Calculated properties

formula, space group, case, measured, method, remark, result
rhombohedral Si2GeSn, No. 160, "Sb incorporated on the Ge sublattice (Sb_Ge), doped with 25% antimony and biaxially strained by -2.4% in the (0001) plane", -, DFT (PBEsol), -, electronic DOS in a window of about ±0.4 eV centered on the Fermi energy 0.189 states/eV per atom
L21 FeCo2Ge, -, "(1 1 0)-oriented surface, film 4.0 angstroms in thickness", -, DFT (PBEsol), -, vacuum work function 4.7 eV
Si2N2O, Imm2, -, Si2N2O (Cmc21): volume 11.81 Å³/atom (diffraction), PBE+D3(BJ), -, V/N 12 A^3/atom
Sb4Se5S, -, two-dimensional (2D) nanosheet, -, DFT (PBEsol), -, IP 5.7 eV
2H-vanadium disulfide, -, "two-dimensional (2D) nanosheet, number of layers: 1", -, DFT (LDA), -, vacuum work function 6.1 eV
beta-Ag2Te, P21/c, "(001) surface, 15.2 Å film", -, DFT (r2SCAN), doubtful: it includes the strain energy of another functional's geometry, surface formation energy 0.5 J m⁻²
tetragonal TlCu2Se2, No. 139, "(1 0 0)-oriented surface, film 7.6 angstroms in thickness", -, PET-MAD-S 1.6 (machine-learned potential), -, surface formation energy 0.4 J m⁻²
monoclinic Pt2Ni4GeSi5, No. 6, -, -, DFT (LDA), doubtful: it includes the strain energy of another functional's geometry, formation energy -0.5 eV per atom
CuZr2, I4/mmm, "(110) surface, 4.5 Å film", -, DFT (PBEsol), -, mean nearest-neighbour distance 2.615 Å; distance between the top and bottom atomic planes of the slab 2.081 Å; shortest nearest-neighbor distance 2.615 Å
monoclinic Ge3Si3N8, No. 5, "neutral Si vacancy (V_Si) (site 1 of 2), relative to the pure elements, supercell of 28 atoms", -, PBE+D2, doubtful: it includes the strain energy of another functional's geometry, formation energy E_f 10.6 eV
hexagonal Ru7Co2Rh3, No. 189, -, -, DFT (PBE), -, electronic DOS in a window of about ±0.4 eV centered on the Fermi energy 1.097 states/eV per atom; degree of spin polarisation around E_F 2.02 %; maximum local spin moment 0.593 μ_B
WNbO4, -, "(100) surface slab, thickness ≈ 11 Å, indexed as {110} in the underlying tetragonal cell, S substituted for the outermost O", -, DFT (PBE), -, computed bandgap energy 0.0 eV
alpha-tantalum hemicarbide, No. 164, "(10-10)-oriented surface, film 5.4 angstroms in thickness", -, DFT (LDA), doubtful: it includes the strain energy of another functional's geometry, surface formation energy 4.1 J m⁻²
cubic aluminum nitride (AlN), No. 225, "(1 1 0)-oriented surface, film 5.7 angstroms in thickness", "AlN (P63mc): ionisation energy 9.5 eV (air-exposed epitaxial film, unchanged after sputter and anneal, synchrotron ARUPS)", PBE+D3(BJ), -, IP 4.6 eV
tantalum nitride (TaN), -, "(10-10) surface slab, about 8 Å thick, with tungsten in place of the outermost tantalum", -, DFT (PBE), -, electronic DOS in a window of about ±0.2 eV centered on the Fermi energy 0.734 states/eV per atom
rhombohedral ScLiTe2, No. 160, "(11-20)-oriented surface, film 6.9 angstroms in thickness", -, DFT (PBEsol), -, computed minimum direct band gap 1.101 eV
cubic Tl3Th, No. 221, "(1 1 1)-oriented surface, film 11.0 angstroms in thickness", -, DFT (r2SCAN), -, surface formation energy 0.7 J m⁻²
cubic sodium thioarsenate (Na3AsS4), No. 217, "(0 0 1)-oriented surface, film 7.0 angstroms in thickness", -, DFT (LDA), doubtful: it includes the strain energy of another functional's geometry, surface formation energy 0.4 J m⁻²
rutile hafnium oxide, -, "(0 0 1)-oriented surface, film 19.4 angstroms in thickness", -, vdW-DF-cx, -, IP 5.8 eV
orthorhombic silica (SiO2), No. 33, "(0 1 0)-oriented surface, film 10.7 angstroms in thickness", -, DFT (PBE), -, mean nearest-neighbour distance 1.602 Å; distance between the top and bottom atomic planes of the slab 9.806 Å; shortest nearest-neighbor distance 1.527 Å
trigonal barium disilicide, No. 164, "(11-20)-oriented surface, film 4.1 angstroms in thickness", -, DFT (LDA), doubtful, electronic DOS in a window of about ±0.2 eV centered on the Fermi energy 0.472 states/eV per atom
rhombohedral bismuth triiodide, -, "two-dimensional (2D) nanosheet, 2L", -, PBE+D3(BJ), -, mean nearest-neighbour distance 3.094 Å; thickness excluding van der Waals radii 10.56 Å; average interlayer distance d 6.917 Å
antifluorite lithium selenide, -, "(1 1 1)-oriented surface, film 6.9 angstroms in thickness", -, DFT (PBEsol), -, surface formation energy 0.3 J m⁻²
zinc-blende SiGe, -, "(1 1 0)-oriented surface, hydrogen-terminated film, 7.8 Å thick", "Si0.5Ge0.5 (alloy, amorphous): optical gap 1.43 eV (film, hydrogenated a-Si,Ge:H, about 50 at.% Ge, magnetron sputtered, Tauc plot)", PBE0@PBE, -, computed bandgap energy 2.5 eV
trigonal AlGaAsSb, No. 156, "(11-20)-oriented surface, film 8.5 angstroms in thickness", -, DFT (PBE), -, IP 5.1 eV
monoclinic Cr2Ti3N5, No. 12, -, -, optB86b-vdW, doubtful: it includes the strain energy of another functional's geometry, formation energy -1.4 eV per atom
hexagonal MoW2N3, No. 187, "Ti incorporated on the W sublattice (Ti_W), substituted fraction x = 1/8", -, DFT (r2SCAN), -, length of lattice vector a 2.862 Å; length of lattice vector c 8.613 Å; average distance from the impurity site to the 6 nearest atoms 2.164 Å; relative change in volume per atom -0.552 %
3R-MoS2, R3m, "sheet, 1 layer", MoS2 (P63/mmc): electron affinity 4 eV, PBE+D3(BJ), -, EA 4.1 eV
orthorhombic ZnMgO2, No. 26, "Ag incorporated on the Zn sublattice (Ag_Zn), substituted fraction x = 1/8", -, DFT (PBEsol), -, total magnetic moment per cell 1 μ_B; maximum local spin moment 0.301 μ_B
Al2GaAs3, -, "(010) surface slab, ~12 Å slab cut parallel to {110} of the cubic parent structure, with Sb occupying the outermost As sites", -, HSE06@PBE, -, IP 4.9 eV
trigonal Sc6GaB2Al3N12, No. 157, -, -, DFT (PBE), -, computed bandgap energy 2.3 eV
TlSe, P63/mmc, "(10-10) surface, 17.9 Å film", -, PBE+D3(BJ), doubtful: it includes the strain energy of another functional's geometry, surface formation energy 0.3 J m⁻²